Formula  Space group  System  experiment  Theory  Remark  Result
MoSSe  -  nanosheet  -  HSEsol  doubtful  ionization energy 6.5 eV
In2B4N3P3  Amm2, No. 38  -  -  DFT (LDA)  -  calculated band gap 0.5 eV
GdCuAl  P63mc  on the lattice of GdCuSn  unstrained GdCuAl (Fe2P type, P-62m): saturation moment per atom = 2.33 μB (printed per rare-earth atom)  DFT-PBEsol  -  net moment 2.4 μB/atom
HfMoO5  Pm, No. 6  -  -  DFT-PBE  -  lattice constant a 3.964 Å; lattice constant b 3.797 Å; lattice constant c 6.564 Å; density 6.037 g/cm³; mean distance to the nearest neighbour 1.889 Å; β of the conventional cell 99.33 °
antifluorite Rb2Se  Fm-3m, No. 225  2 GPa  Rb2Se (Fm-3m) at ambient pressure: volume = 42.97 Å³/atom (diffraction)  DFT-PBEsol  -  volume 38 Å³/atom
MoS2  -  sheet  -  DFT-PBEsol  -  energy of formation -1.0 eV/atom
SiO2  Pna21  +0.8% uniaxial strain along [001]  unstrained SiO2 (P3221): volume = 12.56 Å³/atom (diffraction)  optB88-vdW  -  volume 13 Å³/atom
TiW3C2  P63/mmc, No. 194  -  -  DFT-PBE  -  density of states within about 0.4 eV of the Fermi level 0.775 states/eV per atom